Calculations on HCl3 (#11) with PET-MAD-S 1.6+D3(BJ) (machine-learned potential) yield a V/N of 23.2 Å³ per atom. With PBEsol, we obtain for MgAu4Sb2 (#136) a V/N of 21.3 Å³ per atom. Calculations on V3Fe4 (#139) with PBEsol (remark: doubtful) yield a V/N of 11.6 Å³ per atom. With SCAN, we obtain for γ-MoC (#187) (biaxially strained by -0.75% in the (0001) plane) a V/N of 10.1 Å³ per atom. With rev-vdW-DF2, we obtain for V2S5 (#11) (+1% uniaxial strain parallel to [010]) a V/N of 20.0 Å³ per atom. With r²SCAN+rVV10, we obtain for Pd2Te3 (R-3m) a V/N of 23.1 Å³ per atom. Calculations on Sn2PtTe6 (#164) with rev-vdW-DF2 yield a V/N of 29.0 Å³ per atom. Calculations on SrCuO2 (#63) (-2.4% uniaxial strain parallel to [001]) with PBEsol yield a V/N of 13.9 Å³ per atom. With PBEsol, we obtain for Ti3MoCo2 (#164) a V/N of 13.4 Å³ per atom. With PET-MAD-S 1.6 (machine-learned potential), we obtain for NaAg2AlCl6 (R3) a V/N of 22.6 Å³ per atom. Calculations on Mn2Fe2Ni3 (Imm2) with PBEsol (remark: doubtful) yield a V/N of 10.3 Å³ per atom. Calculations on SnZn2SeS2 (C2/m) with r2SCAN yield a V/N of 22.6 Å³ per atom. Calculations on PdAuIn4 (#123) with HSE12s+SOC yield a V/N of 22.6 Å³ per atom. With PBEsol, we obtain for B11 TiAg (P4/nmm) (-1.6% uniaxial strain along [110]) a V/N of 16.6 Å³ per atom. Measurements on unstrained TiAg (P4/mmm) find a volume of 17.17 Å³/atom (diffraction). Calculations on YbFe2Ge2 (#139) (non-spin-polarized) with HSE06 yield a V/N of 16.2 Å³ per atom. With PBEsol, we obtain for NaCl3 (#166) (+0.5% uniaxial strain parallel to [1-100]) a V/N of 29.2 Å³ per atom.